First-principles data

CsCl-type CsF by DFT-LDA -> calculated lowest direct bandgap 6.049 eV
PtHfSe4 (space group P2/m, no. 10), +1% biaxial strain parallel to (100) by DFT (PBE) (remark: doubtful: the gap is so narrow that the bands may be crossed or inverted) -> calculated lowest direct bandgap 0.577 eV
SnSiCS, 2D sheet by HSE06 hybrid DFT -> calculated lowest direct bandgap 1.477 eV
GaAlN2 (space group P3m1), +2% uniaxial strain along [1-100] by AM05 -> calculated lowest direct bandgap 2.537 eV
Zn2GeSiN4 (space group Pc, no. 7), -1% uniaxial strain parallel to [001] by DFT-LDA -> calculated lowest direct bandgap 2.764 eV
TiZrHf2O8 (space group P2, no. 3), -2% biaxial strain parallel to (001) by DFT (PBEsol) -> calculated lowest direct bandgap 3.284 eV
ZnCdSeS (space group Pmm2, no. 25), -2% biaxial strain parallel to (001) by r2SCAN meta-GGA -> calculated lowest direct bandgap 1.429 eV [experimental value: Cd0.5Zn0.5S0.5Se0.5 (wurtzite, P63mc): band gap 2.43 eV (film, 300 K, optical transmission)]
O3-CoNaO2, +0.8% uniaxial strain parallel to [1-100] by vdW-DF2 -> calculated lowest direct bandgap 0.959 eV
GaBaLiP2 (space group I-4m2, no. 119), -2% uniaxial strain parallel to [001] by WC -> calculated lowest direct bandgap 0.228 eV
cubic perovskite NbKO3 by GW (G0W0@PBE) -> calculated lowest direct bandgap 3.109 eV
ScGe2SbTe5 (space group P3m1), +3% biaxial strain in the (0001) plane, other dimensions held by rev-vdW-DF2 -> calculated lowest direct bandgap 0.473 eV
AgHg2GaS4 (space group Pmn21) by HSE06@PBE -> calculated lowest direct bandgap 1.280 eV